DFT results

Q: What does SCAN give for Al1 Ir1 Nb1 Ni1 in P42/mmc (remark: doubtful: it includes the strain energy of another functional's geometry)?
A: The E_f is -0.6 eV/atom.

Task: estimate the HSE06+D3(BJ) result for Hf1 S6 Sn1 Ta1 in Cm (at the lattice parameters of HfVSnS6).
Answer: calculated electronic band gap 0.0 eV

Q: What does r2SCAN+D4 give for C6Cl2N2S4 in P21/c (at 4 GPa)?
A: The electron effective mass is 1.00 m_0.

Task: estimate the r²SCAN result for HfSe in P63/mmc (on the lattice of TiSe).
Answer: electronic density of states near the Fermi level (within about 0.2 eV) 0.376 states/eV per atom and mean magnitude of the group velocity on the Fermi surface 4.501 10⁵ m/s

Task: estimate the optB88-vdW result for CoAlF6 in R-3.
Answer: V/N 11 Å3/atom

Q: What does MACE-MPA-0 (machine-learned potential) give for Ag3 Co2 Ni1 in P3m1 (remark: without LO-TO splitting)?
A: The ω_max(Γ) is 233 cm⁻¹.

Q: What does GGA-PBEsol give for Ba1 P1 in P-6m2 (remark: doubtful)?
A: The electron effective mass is 1.00 m_0.

Task: estimate the PET-MAD-S 1.6 (machine-learned potential) result for Ag1 Hg2 La8 in C2/m (remark: doubtful: it relaxed to a cell whose proportions differ from the given one's by over 8%).
Answer: E_f -0.2 eV/atom

Task: estimate the MS0 result for C4H10F4GeS2 in P21/c (P = 1.5 GPa) (remark: doubtful).
Answer: electron effective mass 3.42 m_0

Task: estimate the M11-L result for A15 Mo3Si in Pm-3n (under uniaxial strain of -4.5% in the [001] direction, other dimensions fixed).
Answer: calculated electronic band gap 0.0 eV
Experimentally, unstrained Mo3Si (Pm-3n) has a band gap of 0 eV (a metal, no gap).

Q: What does GGA-PBEsol give for As1 S4 Sc4 in C2/m?
A: The lowest zone-center optical phonon frequency (negative if imaginary) is 125.8 cm⁻¹.

Q: What does rSCAN give for Al1 Bi1 O3 in R3m?
A: The V/N is 11 Å3/atom.